Computed values

Within LDA, InGaSSe [R3m] is found to have a lowest optical phonon at the zone centre (negative if imaginary) of 51.27 cm⁻¹.

Ta substituting for Hf (next to 4 Al, 6 Hf and 2 Zr) in Hf2ZrAl [Pmm2] (1 in 16) was studied in PW91, where its density of states within about 0.4 eV of the Fermi level equals 0.919 states/eV per atom.

PbSiGe2 [R3m] was studied in PBEsol, where its density of states within about 0.4 eV of the Fermi level equals 0.161 states/eV per atom.

Within PW91, Hf3CoRu2B3 [Amm2] (remark: doubtful: it includes the strain energy of another functional's geometry) is found to have a formation energy of -0.68 eV per atom.

Cs2Rb3KBr6 [Cmmm] was studied in PBE+D3(BJ), where its volume equals 35.9 Å³ per atom.

A (100) slab of D022 TiAl3 (5.7 Å thick layer) was studied in r2SCAN (remark: doubtful: it includes the strain energy of another functional's geometry), where its surface energy equals 1.97 J/m².

A (110) slab of ordered In0.5Al0.5N [I-42d] (4.9 Å thick layer) was studied in LDA, where its mean distance to the nearest neighbour equals 1.873 Å, its distance between the film's outermost nuclei equals 3.619 Å and its shortest distance between two atoms equals 1.791 Å.

Within PBE, Hg incorporated on the Al sublattice (HgAl) (site 1 of 2) in InGaAl2Sb4 [Pm] (1 of 8 replaced) is found to have a substitution energy of 0.80 eV.

A (100) slab of BaCuRuAs2 [I-4m2] (8.3 Å thick layer) was studied in vdW-DF-cx (remark: doubtful: it includes the strain energy of another functional's geometry), where its surface energy equals 0.91 J/m².

A free-standing 2D crystal of Ti2VSnS4Se4 was studied in PBEsol, where its net magnetic moment equals 0.09 μB per atom.

Within MACE-MPA-0 (machine-learned potential), InCu3O2 [R-3m] (remark: without LO-TO splitting) is found to have a highest zone-center phonon frequency of 610 cm⁻¹.

A (001) slab of AgAl5 [P2/m] (20.8 Å thick layer) was studied in PBEsol, where its theoretical band gap equals 0.00 eV.

A (001) slab of Zr2Ag [I4/mmm] (6.0 Å thick layer) was studied in PW91 (remark: doubtful: it includes the strain energy of another functional's geometry), where its surface energy equals 2.22 J/m².

Experiment gives YCBr (C2/m) a = 6.953 Å (on the paper's own axes). YCBr [C2/m] was studied in PBE+D3(BJ), where its lattice constant a equals 6.935 Å, its lattice constant b equals 3.750 Å and its lattice constant c equals 9.930 Å.

Within PW91, the (10-11) surface of CoAl4 [R-3m] (7.3 Å film) is found to have a density of states within about 0.2 eV of the Fermi level of 0.619 states/eV per atom, a spin polarisation near the Fermi level of -10.84 % and a largest spin moment on one atom of 0.754 μB.

A neutral vacancy on the O sublattice (VO) (site 2 of 3) in CeOS [P3m1] (36-atom simulation cell) was studied in PBEsol, where its net spin moment of the cell equals 2 μB and its largest spin moment on one atom equals 0.334 μB.

Within PBE, Br incorporated on the Se sublattice (BrSe) in a sheet of TiSSe (doped with 14.3% bromine) is found to have a density of states within about 0.4 eV of the Fermi level of 0.304 states/eV per atom.

Within EAM (force field), Fe2PtNi9 [Cmmm] is found to have a bulk modulus of 179 GPa.

Experiment gives Mg2Si (Fm-3m) a volume of 21.22 Å³/atom (diffraction). Within LDA, Mg2Si [Fm-3m] is found to have a volume of 20.8 Å³ per atom.

In experiments on CdTe (F-43m), the volume is 34.01 Å³/atom (diffraction). Within r2SCAN, CdTe is found to have a volume of 35.3 Å³ per atom.

Mg incorporated on the Sc sublattice (MgSc) (site 3 of 3) in ordered Sc0.5Al0.5N [Cm] (1 of 6 replaced) was studied in PBE, where its substitution energy equals 3.37 eV.

A (010) slab of ordered Si0.5Sn0.5 [Imm2] (4.2 Å film with H-terminated surfaces) was studied in LDA, where its distance between the film's outermost nuclei other than H equals 2.487 Å and its shortest distance between two atoms other than H equals 2.409 Å.

Within LDA, P incorporated on the S sublattice (PS) in tungstenite (WS2) [P63/mmc] (doped at 1 in 16, biaxially strained by +2% in the (0001) plane) (remark: doubtful: it includes the strain energy of another functional's geometry) is found to have a substitution energy of 1.71 eV.

Within r2SCAN, a neutral vacancy on the Ba sublattice (VBa) in HgBa2CuO4 [P4/mmm] (pure-element reservoirs, 32-atom supercell) is found to have a formation energy of 7.34 eV.

Within r2SCAN, AlGa5As6 [Cm] is found to have a hole mass (harmonic mean over directions) of 0.116 m_e.

WCu5 [P6322] was studied in EAM (force field), where its lowest optical phonon at the zone centre (negative if imaginary) equals -36.83 cm⁻¹.

Ni3RuSi8 [Pm-3m] was studied in r2SCAN (remark: doubtful), where its density of states within about 0.4 eV of the Fermi level equals 0.208 states/eV per atom.

Experimentally, MoTe2 (phase not stated) has an optical gap of 1.1 eV (monolayer, approximate optical transition energy). A free-standing 2D crystal of 3R-MoTe2 [R3m] (3 ML) was studied in PBE0@PBE, where its theoretical band gap equals 1.90 eV.

In the lab, TiO2 (rutile, P42/mnm) shows a mean surface energy of 2.2 J/m² (surface enthalpy). A (001) slab of rutile TiO2 [P42/mnm] (8.9 Å thick layer) was studied in PBEsol (remark: doubtful: it includes the strain energy of another functional's geometry), where its surface energy equals 1.26 J/m².

Within LDA, the (0001) surface of trigonal Te [P3121] (6.0 Å film) is found to have a surface energy of 0.30 J/m².

Ta2WNb3C3N3 [P31m] was studied in rev-vdW-DF2, where its density of states within about 0.4 eV of the Fermi level equals 0.358 states/eV per atom.

A neutral Nb vacancy in A15 Nb3Si [Pm-3n] (32-atom cell, Nb-rich) was studied in PBE, where its formation energy equals 1.96 eV.